Calculated properties

r2SCAN run on rutile GeO2 [P42/mnm] finished: stiffness matrix element C33 = 585.9 GPa, stiffness matrix element C44 = 158.3 GPa, polycrystalline Poisson's ratio ν (Hill average) = 0.253, polycrystalline longitudinal elastic wave velocity vl = 8.501 km/s, S-wave velocity of the polycrystalline material = 4.886 km/s, θD from the mean sound velocity = 768.2 K; vs experiment: C33 = 599.4 GPa (rutile structure, 298 K), C44 = 161.5 GPa (single crystal, ultrasonics), Poisson's ratio = 0.256 (rutile, 293 K, Hill average of single-crystal elastic constants, ultrasonic pulse), longitudinal speed of sound = 8.56 km/s (rutile, 293 K, Hill average of single-crystal elastic constants, ultrasonic pulse), transverse speed of sound = 4.902 km/s (rutile, 293 K, Hill average of single-crystal elastic constants, ultrasonic pulse), Debye temperature = 870 K (tetragonal)
revPBE+D3(BJ) run on rhombohedral Bi2Se3 [R-3m] finished: bulk elastic modulus = 48 GPa; vs experiment: bulk modulus = 53 GPa (rhombohedral tetradymite, 300 K, high-pressure powder XRD)
r2SCANh run on BiMnS3 [C2/m], +2.25% biaxial strain in the (010) plane finished: theoretical minimum direct energy gap = 1.298 eV, highest spin magnetic moment among all atomic sites = 3.302 μ_B
HSE06+D3(BJ) run on rhombohedral Al4C3 [R-3m], +3.6% biaxial strain in the (11-20) plane finished: theoretical band gap = 1.85 eV; vs experiment: unstrained Al4C3 (R-3m): band gap = 2.3 eV (single crystal, optical absorption)
PBE+D3(BJ) run on In4S3Te3 [Immm], at 2 GPa finished: density of states within about 0.2 eV of the Fermi energy = 0.436 states/eV per atom
GFN1-xTB (tight binding) run on Mo₄SSe₇ [#8] (remark: doubtful: it relaxed to a cell whose proportions differ from the given one's by over 8%) finished: theoretical band gap = 0.95 eV
SevenNet-l3i5 (machine-learned potential) run on hexagonal ZnSe finished: E_form = -0.71 eV per atom; vs experiment: ZnSe (F-43m): formation enthalpy = -163.2 kJ/mol, or -0.8457 eV/atom (298 K)
PBEsol run on CsMgBr3 [P63/mmc], on the lattice of CsCdBr3 finished: mean electronic dielectric constant ε∞ = 3.091, static refractive index n(0) averaged over directions = 1.758, ne − no = 0.019
PBE run on Lu2Si3N4O3 [P-421m] (remark: doubtful) finished: E_form = -2.00 eV per atom
PET-OMat-S (machine-learned potential) run on TiTaGe₂Si₂ [#5] finished: volume = 15.4 Å³/atom
LDA run on SnGeSeTe, two-dimensional structure, +1.6% uniaxial strain along a shortest lattice vector finished: E(ε) − E(0) = 1.070 meV atom⁻¹, in-plane uniaxial stress (+ tensile, − compressive) = 0.956 N/m
PBEsol run on CoNiPAs [#25] finished: density of states within about 0.2 eV of the Fermi energy = 0.588 states/eV per atom
PBEsol run on CuScO₂ [#187] finished: density = 4.869 g cm⁻³, mean nearest-neighbor separation = 2.088 Å, length of lattice vector a = 3.617 Å, lattice parameter c = 4.230 Å, average distance from the Sc site to its 4 nearest neighbors = 2.095 Å
PET-OMat-S (machine-learned potential) run on Ag₂MgZnH₆ [#225] finished: E_form = 0.40 eV per atom
PBE run on Ge₂Sn [#164] finished: density of states within about 0.2 eV of the Fermi energy = 0.099 states/eV per atom
r2SCAN+rVV10 run on Zr₂Si [#166] finished: density of states within about 0.2 eV of the Fermi energy = 0.398 states/eV per atom, average Fermi velocity = 2.964 10⁵ m/s
PBEsol run on Ti₂CN [#65], +3% shear strain between [100] and [010] finished: density of states within about 0.4 eV of the Fermi energy = 0.308 states/eV per atom
r2SCAN+rVV10 run on 2H-MoTe2 [P63/mmc] finished: softest optical mode frequency at q = 0 (negative if unstable) = 23.77 cm^-1
PBEsol run on BaPbZr₂O₆ [#123], +3% uniaxial strain along [110] (remark: doubtful) finished: hole effective mass (harmonic mean over directions) = 1.536 m₀
PBEsol run on L12 Fe₃Pt finished: density = 12.11 g cm⁻³, mean nearest-neighbor separation = 2.601 Å, length of lattice vector a = 3.678 Å, average distance from the Pt site to its 12 nearest neighbors = 2.601 Å; vs experiment: a = 3.727 Å
r2SCAN run on Hf₆TaC₄N₃ [#160] finished: volume = 12.0 Å³/atom
PBEsol run on ZrSSe, two-dimensional structure finished: electron affinity = 5.68 eV
PBEsol run on B2 MgAu finished: volume = 17.3 Å³/atom; vs experiment: volume = 17.48 Å³/atom (diffraction)
HSE03 run on ZnCd₃Te₄ [#215], -3.6% uniaxial strain along [110] finished: theoretical band gap = 1.57 eV
PBE run on face-centered cubic Co finished: density of states within about 0.2 eV of the Fermi energy = 1.166 states/eV per atom, average Fermi velocity = 3.766 10⁵ m/s, spin polarization near EF = -73.69 %, G_Hill = 104.6 GPa, Hill-averaged Young's modulus = 269.9 GPa, stiffness matrix element C11 = 298.0 GPa; vs experiment: Young's modulus = 199.7 GPa (β (fcc), 298 K), C11 = 225 GPa (298 K); Co (P63/mmc): shear modulus = 77.47 GPa (polycrystal, averaged literature data, extrapolated to 0 K with empirical linear temperature law)
PBE run on 6H-SiC [P63mc], +1.5% biaxial strain in the (0001) plane, other dimensions held finished: static dielectric constant ε0 = 10.7; vs experiment: unstrained SiC (6H, P63mc): static permittivity = 9.66 (300 K)
HSE06@PBE run on Bi₂Ga₂As₃Br₃, two-dimensional structure, on the lattice of Bi2In2As3Br3 finished: theoretical minimum direct energy gap = 1.248 eV
r2SCAN run on HfTi₃AlN₃ [#187] finished: volume = 11.9 Å³/atom
RPBE run on Ta₂AsP [#44], -2% biaxial strain in the (001) plane finished: density of states within about 0.2 eV of the Fermi energy = 0.126 states/eV per atom
PBE+D3(BJ) run on α-BeBr₂, +3% uniaxial strain along [001], other dimensions held finished: mean nearest-neighbor separation = 2.199 Å, distance from bromine to the closest atom in its first coordination shell = 2.199 Å, longest Br–X distance (X = first-shell neighbor) = 2.199 Å
PBEsol run on Sr₂TiNbO₆ [#123], -1.2% uniaxial strain along [001] finished: volume = 12.3 Å³/atom
PBEsol run on LiLaCdP2 [Pmmm] finished: length of lattice vector a = 3.986 Å, unit-cell edge length b = 4.079 Å, lattice parameter c = 5.889 Å, density = 5.553 g cm⁻³, mean nearest-neighbor separation = 2.624 Å, distance from cadmium to the closest atom in its first coordination shell = 2.706 Å